Calculated properties

At the DFT (PBEsol) level, rhombohedral CaIn₂GeO₆ (space group R3̄, rhombohedral) shows a static relative permittivity of 10.8. According to mBEEF, monoclinic MgSbTe₂Br (space group C2/m, monoclinic) has an electron band mass of 0.30 m0. According to MS-PBEl, orthorhombic Ge₂C₃ (space group Imma, orthorhombic) (remark: doubtful: it includes the strain energy of another functional's geometry) has a ΔEf of 0.57 eV atom⁻¹. At the DFT-LDA level, monoclinic Pb₃SnTi₂O₉ (space group Pm, monoclinic) (remark: doubtful) shows a harmonic average of the effective mass of holes over crystal directions of 0.577 m0. At the SevenNet-l3i5 (machine-learned potential) level, tetragonal La₃Ni₂ (space group I4/mmm, tetragonal) (remark: without LO-TO splitting) shows a top zone-centre optical mode of 108 1/cm. According to HSE06 hybrid DFT, NiAs-type AlAs (space group P6₃/mmc, hexagonal) (ε_[0001] = -2%, uniaxial) has an atomic volume of 17.8 Å³ per atom. Experiment gives unstrained AlAs (F-43m) a volume of 22.67 Å³/atom (diffraction). According to HSE06 hybrid DFT, hexagonal Hf₃Ti₃CoSeS (space group P6̄, hexagonal) has an average DOS within approximately ±0.2 eV of the Fermi level of 0.387 states/eV per atom, a modulus of rigidity (Hill average) of 91.30 GPa, a Hill Young's modulus EH of 228.5 GPa, an elastic stiffness coefficient c11 of 256.4 GPa, an elastic stiffness coefficient c12 of 93.21 GPa and an elastic stiffness coefficient c13 of 104.1 GPa. According to r2SCAN meta-GGA, CClN (space group Pmmn) (at 3 GPa) has an electron band mass of 0.79 m0. At the PET-OMat-S (machine-learned potential) level, trigonal FeAu₂In₂ (space group P3̄m1, trigonal) shows an atomic volume of 20.7 Å³ per atom. At the r2SCAN meta-GGA level, InTe (space group Fm-3m) (+2% uniaxial strain along [110]) shows a reflectivity at 589 nm of 45.12 %, a refractive index at 589 nm of 4.410, an extinction coefficient κ (λ = 589 nm) of 1.694, a refractive index at 193 nm of 1.271 and an extinction coefficient κ (λ = 193 nm) of 1.472. According to PET-OMat-S (machine-learned potential), orthorhombic RhPt₅ (space group Cmmm, orthorhombic) has a ΔEf of -0.01 eV atom⁻¹. According to PBE0, tetragonal BeCN₂ (space group I4̄2d, tetragonal) (+1.5% biaxial (001) strain at constant perpendicular cell length) has a calculated direct gap Eg,dir of 6.716 eV. At the HSE06 hybrid DFT level, rhombohedral BaAl₂TiO₆ (space group R3̄, rhombohedral) shows a ρ_calc of 4.159 g/cm3, a mean distance to the closest neighbouring atom of 1.965 angstrom, a cell parameter a of 4.971 angstrom, a unit cell dimension c of 18.76 angstrom and a mean distance d_avg of the 6 nearest atoms from the Ti site of 1.959 angstrom. According to HSE06 hybrid DFT, tetragonal CuIn₅ (space group P4/mmm, tetragonal) (-4.5% (100) biaxial strain) has a calculated band gap of 0.00 eV. At the DFT (PBEsol) level, hexagonal PdS (space group P6₃/mmc, hexagonal) (+2% biaxial (0001) strain at constant perpendicular cell length) (remark: without LO-TO splitting) shows a top zone-centre optical mode of 200 1/cm. Experiment gives unstrained PdS (tetragonal PdS, P42/m) a highest zone-centre phonon of 400.1 cm⁻¹ (ceramic, 10 K, Raman scattering). At the AM05 level, rhombohedral PbCdSTe (space group R3m, rhombohedral) (-1.5% (0001) biaxial strain) shows a calculated band gap of 0.00 eV. At the r²SCAN+D3(BJ) level, monoclinic TiZr₂Se₃Te₂S (space group Cm, monoclinic) shows an atomic volume of 26.3 Å³ per atom. At the DFT (PBEsol) level, tetragonal Ba₆Bi₃O₂ (space group I4/mmm, tetragonal) shows an atomic volume of 35.5 Å³ per atom. According to HSE06 hybrid DFT, orthorhombic MnTe₂ (space group Cmce, orthorhombic) (+1.6% biaxial (001) strain at constant perpendicular cell length) has a calculated band gap of 0.00 eV. According to SevenNet-0 (machine-learned potential), full-Heusler TiFe₂Ge (space group Fm3̄m, cubic) has an incompressibility of 197 GPa. At the r2SCAN meta-GGA level, Mg4Zn3CdSe8 (space group C2) (+3% uniaxial strain along [001]) shows an atomic volume of 25.4 Å³ per atom. According to evGW0@r²SCAN, orthorhombic ZnSiP₂ (space group Aem2, orthorhombic) has a calculated band gap of 0.92 eV. When ZnSiP2 (chalcopyrite, I-42d) is measured, the band gap is 2.15 eV (single crystal, 77 K, pseudodirect, lowest of three valence bands, polarized optical absorption). According to PBEsol+DMFT, Mn2Pb3Se3Te2 (space group R-3m) has a largest paramagnetic-state d-shell local moment at long times of 4.837 μB and a highest instantaneous on-site magnetic moment of the d electrons of 4.854 μB. At the r2SCAN meta-GGA level, monoclinic Sn₂Ta₂O₇ (space group C2/m, monoclinic) shows an electron band mass of 1.11 m0. At the PBEsol+DMFT level, cubic Y₃FeSn (space group Pm3̄m, cubic) shows a largest paramagnetic-state d-shell local moment at long times of 0.164 μB, a highest instantaneous on-site magnetic moment of the d electrons of 1.640 μB and a quasiparticle mass enhancement of 1.076. According to EAM (force field), tetragonal CuMoFe₂Pt₄ (space group P4/mmm, tetragonal) (+0.75% (001) biaxial strain) has an atomic volume of 13.6 Å³ per atom. According to BEEF-vdW, tetragonal Sr₂Fe₂OSe₂F₂ (space group I4/mmm, tetragonal) (opposite spins on successive (101) layers) has a largest local spin magnetic moment μ_spin of 3.201 μB. At the HSE06 hybrid DFT level, ZrO2 (space group Pca21) (+3% biaxial strain in the (010) plane, other dimensions held) shows a calculated band gap of 5.70 eV. Measurements on unstrained ZrO2 (phase not stated) find a band gap of 5.68 eV. According to HSE06 hybrid DFT, monoclinic Co₄Ge (space group C2/c, monoclinic) (ferromagnetic order) has a calculated band gap of 0.00 eV. At the r2SCAN meta-GGA level, hexagonal TaCuSi (space group P6₃/mmc, hexagonal) (same cell size and shape as HfCuSi) shows an elastic stiffness coefficient c33 of 163.1 GPa, an elastic stiffness coefficient c44 of 85.40 GPa, a Voigt-Reuss-Hill Poisson ratio ν_VRH of 0.295, a polycrystalline longitudinal sound velocity of 4.767 km s⁻¹, a speed of sound (shear waves, polycrystal) of 2.570 km s⁻¹ and a Debye temperature (elastic) of 344.4 K. At the r2SCAN meta-GGA level, orthorhombic MnFe₃Co₂Pd₂ (space group Amm2, orthorhombic) (15 GPa) shows a total magnetic moment per atom of 2.03 μB per atom. At the DFT (PBEsol) level, tetragonal Co₈Ru (space group I4/mmm, tetragonal) (remark: doubtful: two programs disagree under PBEsol) shows a total magnetic moment per atom of 1.40 μB per atom.